formula; symmetry; case; theory; remark; result; measured
Ga5P2As3; Imm2; uniaxial strain ε = +1% along [010]; PBEsol; -; "longest center-to-vertex distance in the Ga coordination polyhedron 2.459 Å; average transverse strain -0.235 %"; -
15R-silicon carbide; -; -0.5% (0001) biaxial strain; r2SCAN; -; electron band mass 0.35 mₑ; unstrained SiC (15R, R3m): electron mass = 1 m_e
Cu2O; Pn-3m; +2.4% biaxial strain in the (111) plane; PBEsol; without LO-TO splitting; highest Γ-point phonon frequency 659 cm-1; unstrained Cu2O (cuprite, Pn-3m): highest zone-centre phonon = 605 cm⁻¹ (single crystal, infrared reflectance with Kramers-Kronig transformation)
RbLuO2; R-3m; -; r2SCAN; -; electron band mass 0.55 mₑ; -